When unstrained Ag (Fm-3m) is measured, the volume is 17.06 Å³/atom (diffraction). Calculations on Ag (R-3m) (-1.5% uniaxial strain along [1-100]) with DFT-PBEsol yield a volume of 17 Å³/atom.
Calculations on MoCrBi4 (C2) with DFT-PBEsol yield a net moment of 0.0 μB/atom.
With DFT-PBEsol, we obtain for a two-dimensional crystal of CrSe2 (chromium selenide) (with the lattice vectors of VSe2) a work function of 5.2 eV.
With DFT-PBE, we obtain for a sheet of SnGeSe2 (remark: doubtful) an ionization energy of 4.7 eV.
Calculations on In3GaTe2Se2 (F222) with LAK (remark: doubtful: it includes the strain energy of another functional's geometry) yield an energy of formation of -0.4 eV/atom.
Calculations on orthorhombic Cs2Sn2Br3I3 (Cmmm) (-1.5% axial strain in the [100] direction) with DFT-PBEsol yield a lattice constant a of 11.78 Å, a lattice constant b of 12.37 Å, a lattice constant c of 5.748 Å, a density of 4.456 g/cm³, a mean distance to the nearest neighbour of 3.125 Å and a shortest distance from Cs to its first shell of neighbours of 3.834 Å.
Calculations on cubic ZnCd3S4 (zinc cadmium sulfide) (P-43m) with PBE+D3 yield a theoretical band gap of 1.3 eV.
Experiment gives LiCl (Fm-3m) a volume of 17.00 Å³/atom (diffraction). With PBEsol+D3(BJ), we obtain for rock-salt LiCl a volume of 16 Å³/atom.
With DFT-PBE, we obtain for ilmenite-type KSbO3 an energy of formation of -1.6 eV/atom.
With DFT (LDA), we obtain for rhombohedral Mg5STe4 (R3m) a hole mass (harmonic mean over directions) of 0.488 m_e.
With DFT-HSE06, we obtain for a two-dimensional crystal of In3GaSe3S (isotropic in-plane strain of -1.5%) a theoretical band gap of 2.5 eV.
Calculations on cubic Ca2HgSb (calcium mercury antimonide) (Fm-3m) ((111) in-plane biaxial strain of +2%) with DFT-PBEsol yield a lattice constant a of 7.620 Å, a density of 6.048 g/cm³, a mean distance to the nearest neighbour of 3.222 Å, a shortest distance from Ca to its first shell of neighbours of 3.219 Å, a longest distance from Ca to its first shell of neighbours of 3.326 Å and a strain normal to the (111) plane of -1.398 %.
With DFT-HSE06, we obtain for diamond-cubic Ge a theoretical band gap of 0.3 eV.
With DFT-r2SCAN, we obtain for monoclinic Hf2Ti3N5 (hafnium titanium nitride) (C2/m) ((001) in-plane biaxial strain of +1%) a volume of 11 Å³/atom.
With DFT-r2SCAN, we obtain for Sc2Ti2O7 (C2/m) (+1.5% biaxial strain in the (010) plane) an energy relative to the unstrained cell of 3.822 meV/atom and a mean in-plane stress, positive in tension of 3.306 GPa.
Calculations on AuNbCSn (P3m1) (at 0.5 GPa) with DFT-PBE (remark: doubtful) yield a volume of 20 Å³/atom.